Computed values

With r²SCAN, we obtain for NaBeSb in P6_3/mmc, hexagonal a least direct gap in r2SCAN, from whose bands the model starts of 1.94 eV. With r²SCAN, we obtain for Li2MgSnSe4 in Pmn2_1, orthorhombic a least direct gap in r2SCAN, from whose bands the model starts of 2.15 eV. Measurements on it find a band gap of 2.62 eV (orthorhombic diamond-like, powder, 300 K, UV-vis-NIR diffuse reflectance). Calculations on defect stannite zinc gallium selenide with r²SCAN yield a least direct gap in r2SCAN, from whose bands the model starts of 1.60 eV. In the lab, ZnGa2Se4 (I-42m) shows a band gap of 2.32 eV (defective stannite, single crystal, 298 K, optical absorption). Calculations on Nb3N5 in Cmcm, orthorhombic with r²SCAN yield a least direct gap in r2SCAN, from whose bands the model starts of 1.38 eV. Calculations on barium telluride (BaTe) in Cmcm, orthorhombic with r²SCAN yield a least direct gap in r2SCAN, from whose bands the model starts of 1.66 eV. Calculations on In3AsSe3 in Pmm2, orthorhombic with r²SCAN yield a least direct gap in r2SCAN, from whose bands the model starts of 0.55 eV. With r²SCAN, we obtain for Bi3O4Cl in P4/mmm, tetragonal a least direct gap in r2SCAN, from whose bands the model starts of 1.91 eV. With r²SCAN, we obtain for Be3As2 in I-42d a least direct gap in r2SCAN, from whose bands the model starts of 0.94 eV. Calculations on Li2HgGeTe4 in I-4, tetragonal with r²SCAN yield a least direct gap in r2SCAN, from whose bands the model starts of 1.47 eV. Calculations on CuGa2PSe2 in I-4m2, tetragonal with r²SCAN yield a least direct gap in r2SCAN, from whose bands the model starts of 0.53 eV. With r²SCAN, we obtain for Cd3PCl3 in P-3m1, trigonal a least direct gap in r2SCAN, from whose bands the model starts of 2.47 eV. With r²SCAN, we obtain for InPS4 in I-4, tetragonal a least direct gap in r2SCAN, from whose bands the model starts of 2.82 eV. Measurements on it find a band gap of 3.44 eV. Calculations on sodium dichromate (Na2Cr2O7) in C2/m, monoclinic with r²SCAN yield a least direct gap in r2SCAN, from whose bands the model starts of 2.82 eV. Calculations on WMo2Se6 in P-6m2 with r²SCAN yield a least direct gap in r2SCAN, from whose bands the model starts of 1.36 eV. Calculations on NaInS2 in R-3m, rhombohedral with r²SCAN yield a least direct gap in r2SCAN, from whose bands the model starts of 2.52 eV. Calculations on InGa2S3 in Cm, monoclinic with r²SCAN yield a least direct gap in r2SCAN, from whose bands the model starts of 2.19 eV. Calculations on CsK2As in Fm-3m with r²SCAN yield a least direct gap in r2SCAN, from whose bands the model starts of 1.66 eV. With r²SCAN, we obtain for Li2Sn2S3 in R-3m, rhombohedral a least direct gap in r2SCAN, from whose bands the model starts of 0.77 eV. With r²SCAN, we obtain for SnOF2 in Imma, orthorhombic a least direct gap in r2SCAN, from whose bands the model starts of 2.51 eV. With r²SCAN, we obtain for Zn4Se2I3Br in Pmm2, orthorhombic a least direct gap in r2SCAN, from whose bands the model starts of 2.39 eV.